{"compound": "2H-tin(IV) sulfide", "space_group": "P-3m1, #164", "lab value": "highest zone-centre phonon = 339 cm⁻¹ (single crystal, room-temperature far-infrared reflectivity)", "method": "r2SCAN+rVV10", "remark": "without LO-TO splitting", "ω_max(Γ) [cm⁻¹]": 344}
{"compound": "CsCl-type LiAg", "space_group": "Pm-3m", "system": "electrons", "method": "HSE06 with spin–orbit coupling", "peak τ-scaled power factor σS²/τ at room temperature [×10¹⁰ W/(m K² s)]": 1.4, "peak τ-scaled power factor σS²/τ at 600 K [×10¹⁰ W/(m K² s)]": 4.0, "peak τ-scaled power factor σS²/τ at 900 K [×10¹⁰ W/(m K² s)]": 8.3}